CaCu₅ (P6/mmm)
functional: SevenNet-l3i5 (machine-learned potential)
mean atomic volume: 15.1 A^3/atom

tetragonal PTO (P4mm)
functional: PET-OMat-S+D3(BJ) (machine-learned potential)
mean atomic volume: 12.9 A^3/atom
measured: volume = 12.68 Å³/atom (298 K, diffraction)

tetragonal silver indium sulfide, -3% (110) biaxial strain, out-of-plane dimension fixed
functional: PBEsol
m_e*: 0.07 m₀

PbZnS₂ (R3̄m)
functional: PBEsol
heat of formation: -0.50 eV atom⁻¹